Simulation summary

crystal  symmetry  case  functional  remark  result  observed
MnTiS2Br2  Pmm2  -  rev-vdW-DF2  -  V/N 21.8 Å³/atom  -
Mg2PCl  R3m  -  SevenNet-l3i5+D3(BJ) (machine-learned potential)  -  ΔE_f -0.90 eV per atom  -
Pt6GaPb  No. 123  -  PBE  -  N(E) within ~0.2 eV of E_F 0.527 states/eV per atom  -
Ag2CuAl9  No. 123  -  EAM (force field)  -  bulk elastic modulus 99 GPa  -
InSb  Immm  -0.5% biaxial strain in the (100) plane  r2SCAN+D4  -  N(E) within ~0.2 eV of E_F 0.367 states/eV per atom; avg. Fermi velocity v_F 13.42 10⁵ m/s  -
Ba3IrMn2O9  No. 160  under biaxial strain of -1.5% in the (0001) plane  PBEsol  doubtful  N(E) within ~0.4 eV of E_F 0.303 states/eV per atom; DOS spin polarization near E_F -42.06 %  -
LaScHf2O7  No. 5  C2 ordering, 100% unlike pairs  HSE06  -  calculated band-gap energy 5.74 eV  -
TlYS2  R-3m  -  HSE06  -  calculated band-gap energy 2.13 eV  -
ReSSe  P-6m2  -  LDA  -  N(E) within ~0.2 eV of E_F 0.816 states/eV per atom  -
HgFeAl4Se8  F-43m  -  r2SCAN+rVV10  -  largest atomic spin magnetic moment 3.421 μB  -
CsTlBr2  No. 164  -  PBEsol  -  V/N 40.5 Å³/atom  -
fcc Cu  -  -  PBEsol  -  bulk elastic modulus 165 GPa  bulk modulus = 140 GPa (293 K, soft)
monoclinic WO3  No. 14  under biaxial strain of +2% in the (001) plane  PBEsol  -  cell parameter a 7.767 Å; b lattice parameter 7.648 Å; lattice parameter c 7.511 Å; density ρ 6.902 g cm⁻³; mean nearest-neighbour distance 1.816 Å; minimum first-shell distance around O 1.791 Å  WO3 (monoclinic, P21/c): a = 7.297, b = 7.528, c = 7.68 Å (powder, P21/n setting, XRD Rietveld refinement, on the paper's own axes); unstrained WO3 (P21/c): density = 7.16 g/cm³ (crystalline, approximate)
ordered Hf0.5Zr0.5GeO4  No. 82  under biaxial strain of -2% in the (001) plane  r2SCAN  -  hole effective mass m_h* harmonically averaged over directions 1.466 mₑ; strain energy 13.85 meV per atom; avg. in-plane stress (+ = tension) -10.51 GPa  -
Ga2AlPAs2  No. 5  under biaxial strain of +1.5% in the (001) plane  MACE-MPA-0 (machine-learned potential)  -  V/N 22.9 Å³/atom  -
ordered Cd0.5Hg0.5S  No. 156  +2% strain along [0001], no Poisson relaxation  PET-MAD-S 1.6 (machine-learned potential)  -  strain energy 2.731 meV per atom; uniaxial normal stress (compression negative) 1.706 GPa  -
Ta3SbO10  No. 6  -  PBE  -  density ρ 6.916 g cm⁻³; mean nearest-neighbour distance 1.942 Å; cell parameter a 6.851 Å; b lattice parameter 3.876 Å; lattice parameter c 7.770 Å; cell angle beta (conventional cell) 106.4 deg  -
Zn2TiSnO6  No. 146  +1.5% strain along [0001], no Poisson relaxation  vdW-DF2  doubtful  hole effective mass m_h* harmonically averaged over directions 2.666 mₑ  -
Pb3SO6  No. 11  -  LDA  -  V/N 15.4 Å³/atom  volume = 16.23 Å³/atom (diffraction)
Ga2BP2Sb  P3m1  -  PET-OMAD-S (machine-learned potential)  -  V/N 19.2 Å³/atom  -
cubic CsPbBr3  No. 221  -  HSE06  -  calculated lowest direct band-gap energy E_dir 2.338 eV  -
ordered Ga0.25Al0.75N  No. 215  applied [001]–[110] shear of +1.8%  PBEsol  -  mean nearest-neighbour distance 1.896 Å; minimum first-shell distance around N 1.888 Å; longest N–X distance (X = first-shell neighbor) 1.955 Å  -
ZrFeAl  No. 38  -  PBE  -  cell parameter a 8.372 Å; b lattice parameter 5.160 Å; lattice parameter c 8.833 Å  -
BiSbSe2Te  -  2D form, in-plane ε_xx = ε_yy = +3%  PBEsol  without LO-TO splitting  highest Γ-point phonon frequency 173 cm⁻¹  -